Computed values

We ran r2SCAN+rVV10 on ThBaO3 (space group Pnma, no. 62) and found that its volume is 18.1 Å³/atom. As measured, ThBaO3 (Pm-3m) has a volume of 17.98 Å³/atom (diffraction).
When Ti10ScAs12 (space group P3m1, no. 156) is calculated with r²SCAN, the volume is 17.9 Å³/atom.
We ran r2SCAN+D4 on NbTaO5 (space group Cm, no. 8) and found that its volume is 13.8 Å³/atom.
We ran r²SCAN on 1T-NiTe2 (space group P-3m1, no. 164) and found that its volume is 23.4 Å³/atom. Experimentally, it has a volume of 22.94 Å³/atom (diffraction).
When NiAs-type PtSn (space group P63/mmc) is calculated with GGA-PBE, the volume is 20.9 Å³/atom. In experiments on it, the volume is 19.91 Å³/atom (diffraction).
We ran r²SCAN on BaNaPO4 (space group P3m1, no. 156) and found that its volume is 14.1 Å³/atom.
When LaNiCu (space group P-6m2) is calculated with r²SCAN, the volume is 19.8 Å³/atom.
We ran r²SCAN on CoSn-type TlPt and found that its volume is 21.9 Å³/atom.
We ran r2SCAN+rVV10 on BeHg2BaS4 (space group I222, no. 23) and found that its volume is 23.3 Å³/atom.
We ran rev-vdW-DF2 on 1T-ZrS2 and found that its volume is 22.5 Å³/atom.
We ran r²SCAN on V2BiRb2CsO8 (space group P-3m1, no. 164) and found that its volume is 18.4 Å³/atom.
We ran r²SCAN on Pd6Ca2B (space group P4/mmm, no. 123) and found that its volume is 16.1 Å³/atom.
We ran r²SCAN on NiThBC (space group P4/nmm, no. 129) and found that its volume is 13.2 Å³/atom.
We ran r2SCAN+rVV10 on AgTaO(SeO3)2 (space group Cmcm) and found that its volume is 13.7 Å³/atom. When it is measured, the volume is 13.96 Å³/atom (293 K, diffraction).
When PbBa (space group Cmcm, no. 63) is calculated with GGA-PBE, the volume is 42.5 Å³/atom.
We ran r2SCAN+rVV10 on CdBa2Cl2F4 (space group Ccce, no. 68) and found that its volume is 19.6 Å³/atom.
When PtYP (space group P-6m2, no. 187) is calculated with r²SCAN, the volume is 19.0 Å³/atom.
We ran r²SCAN on MoReP (space group Pnma) and found that its volume is 14.0 Å³/atom.
We ran r²SCAN on GaMg2SbO6 (space group R3, no. 146) and found that its volume is 10.4 Å³/atom.
When 1T-ZrTe2 (space group P-3m1, no. 164) is calculated with optB86b-vdW, the volume is 29.7 Å³/atom.
We ran GGA-PBEsol on Pd5Ba (space group P6/mmm, no. 191) and found that its volume is 18.7 Å³/atom.
When Ca2PbZr3N4 (space group R-3m) is calculated with r²SCAN, the volume is 15.4 Å³/atom.
We ran r²SCAN on K2NiAs2 (space group Cmcm) and found that its volume is 26.4 Å³/atom. Experimentally, it has a volume of 26.32 Å³/atom (diffraction).
When Sc2Ra3O6 (space group Pc, no. 7) is calculated with r²SCAN, the volume is 18.6 Å³/atom.